Within PBE, a (010) slab of monoclinic HfO2 in P21/c, No. 14 (7.7 Å thick layer) is found to have a computed E_g^dir of 2.049 eV. Experimentally, bulk HfO2 (monoclinic, P21/c) has a smallest direct gap of 5.61 eV (powder, 300 K, diffuse reflectance).
A (110) slab of zinc-blende HgTe (11.8 Å thick layer) was studied in HSEsol, where its computed E_g^dir equals 0.853 eV. Measurements on bulk HgTe (F-43m) find a band gap of 0 eV (a semimetal, at an unstated temperature).
Within LDA, the (110) surface of CsI in Fm-3m (10.8 Å film) is found to have a computed E_g^dir of 3.391 eV. In experiments on bulk CsI (Pm-3m), the band gap is 6.4 eV (host lattice of activated phosphor).
A (100) slab of PbFCl-type YOCl (9.8 Å thick layer) was studied in PBE0@PBE, where its computed E_g^dir equals 6.732 eV.
Within HSE03, In3P2As in P3m1 is found to have a computed E_g^dir of 0.857 eV.
Within rVV10, a free-standing 2D crystal of hexagonal ordered InSe0.5S0.5 in P63mc, No. 186 (3 monolayers) is found to have a computed E_g^dir of 0.660 eV.
A (11-20) slab of rhombohedral ordered AgCl0.5Br0.5 in R-3m, No. 166 (4.1 Å thick layer) was studied in PBE, where its computed E_g^dir equals 2.864 eV.
A (10-10) slab of 2H-SiC in P63mc, No. 186 (H-capped slab of thickness 16.1 Å) was studied in r²SCAN, where its computed E_g^dir equals 3.360 eV. When bulk SiC (3C, F-43m) is measured, the smallest direct gap is 5.8 eV (X5v-X1c critical point transition, assigned with band calculation, reflectivity).
Within LDA, the (100) surface of Ga3N2As in Imm2 (6.9 Å film) is found to have a computed E_g^dir of 1.482 eV.
Within LDA, orthorhombic V2O5 in Pmmn, No. 59 is found to have a computed E_g^dir of 1.865 eV. As measured, V2O5 (Pmmn) has a smallest direct gap of 2.3 eV (powder, diffuse reflectance).
A free-standing 2D crystal of trigonal MoSeTe in P-3m1, No. 164 (2 monolayers) was studied in PBE0@PBE, where its computed E_g^dir equals 2.598 eV.
A (11-20) slab of wurtzite BN (11.5 Å thick layer) was studied in HSE06@PBE, where its computed E_g^dir equals 5.776 eV. When BN (hexagonal (layered), P63/mmc) is measured, the smallest direct gap is 6.42 eV (film, 300 K, photocurrent excitation spectroscopy).
A slab model of the (001) surface of CaMoO4 (about 8 Å thick, with sulfur in place of the outermost oxygen) was studied in PBE, where its computed E_g^dir equals 1.493 eV.
Within HSE06@PBE, a (10-10) slab of rhombohedral ordered CsCl0.5Br0.5 in R-3m, No. 166 (7.4 Å thick layer) is found to have a computed E_g^dir of 4.702 eV.
Within HSE06, SnSiO4 in P21/c is found to have a computed E_g^dir of 3.995 eV.
Within HSE03, tetragonal Hg2MgS2Se in I-4m2, No. 119 is found to have a computed E_g^dir of 0.965 eV.
Within HSE03, a (010) slab of monoclinic ordered GeS0.5Te0.5 in Cm, No. 8 (6.0 Å thick layer) (remark: doubtful: the cells may differ in a second way, such as a distortion that only some of them made, so their differences needn't come from the stated change) is found to have a computed E_g^dir of 0.940 eV.
The (11-20) surface of ferroelectric LiNbO3 in R3c (7.7 Å film) was studied in HSE06@PBE, where its computed E_g^dir equals 4.782 eV. As measured, bulk LiNbO3 (R3c) has a smallest direct gap of 4.3 eV (single crystal, 298 K, direct transition).
rhombohedral ordered AlSe0.5S0.5 in R3m, No. 160 was studied in PBE+D3(BJ), where its computed E_g^dir equals 2.461 eV.
Within PBE+D3(BJ), a free-standing 2D crystal of α-SnO in P4/nmm, No. 129 (4 monolayers) is found to have a computed E_g^dir of 1.804 eV. In the lab, bulk SnO (P4/nmm) shows a smallest direct gap of 2.5 eV.
Within HSE06@PBE, a free-standing 2D crystal of trigonal MoSeS in P-3m1, No. 164 (2 monolayers) is found to have a computed E_g^dir of 2.238 eV.
Within HSE06@PBE, α-quartz SiO2 in P3221 is found to have a computed E_g^dir of 8.091 eV. As measured, SiO2 (P42/mnm) has an optical gap of 8.75 eV (single crystal, 290 K, optical absorption threshold).
A free-standing 2D crystal of monoclinic In5GaSe6 in Cm, No. 8 (2 monolayers) was studied in rVV10, where its computed E_g^dir equals 0.820 eV.
Within PBE, a (0001) slab of trigonal CaMg2Sb2 in P-3m1, No. 164 (7.5 Å thick layer) is found to have a computed E_g^dir of 1.881 eV.
The (110) surface of CdO in F-43m (7.2 Å film) was studied in r²SCAN, where its computed E_g^dir equals 0.871 eV. Experimentally, CdO (Fm-3m) has a smallest direct gap of 2.22 eV (polycrystal, optical, degenerate n-type, annealed at 800 C, Burstein shifted, photocurrent spectroscopy).
A free-standing 2D crystal of monoclinic AuTlI4 in P21/c, No. 14 (1 ML) was studied in HSE06@PBE, where its computed E_g^dir equals 1.373 eV.
Within HSE06, a free-standing 2D crystal of trigonal Zn2PBr in P3m1, No. 156 (4 monolayers) is found to have a computed E_g^dir of 0.599 eV.
monoclinic AlInGa4P4As2 in Cm, No. 8 was studied in PBE+D3(BJ), where its computed E_g^dir equals 1.302 eV.
A (11-20) slab of trigonal ordered Sn0.5Si0.5C in P3m1, No. 156 (8.4 Å thick layer) was studied in PBE0@PBE, where its computed E_g^dir equals 1.678 eV.
trigonal MgGeN2 in P3m1, No. 156 was studied in PBEsol (remark: doubtful: the gap is so narrow that the bands may be crossed or inverted), where its computed E_g^dir equals 0.138 eV. When MgGeN2 (Pna21) is measured, the band gap is 4.28 eV (film, optical transmittance).
Within PBEsol, a (11-20) slab of trigonal In2NP in P3m1, No. 156 (9.7 Å thick layer) is found to have a computed E_g^dir of 0.418 eV.
A sheet of 2H-WTe2 in P63/mmc (2 layers) was studied in HSE06@PBE, where its computed E_g^dir equals 1.465 eV.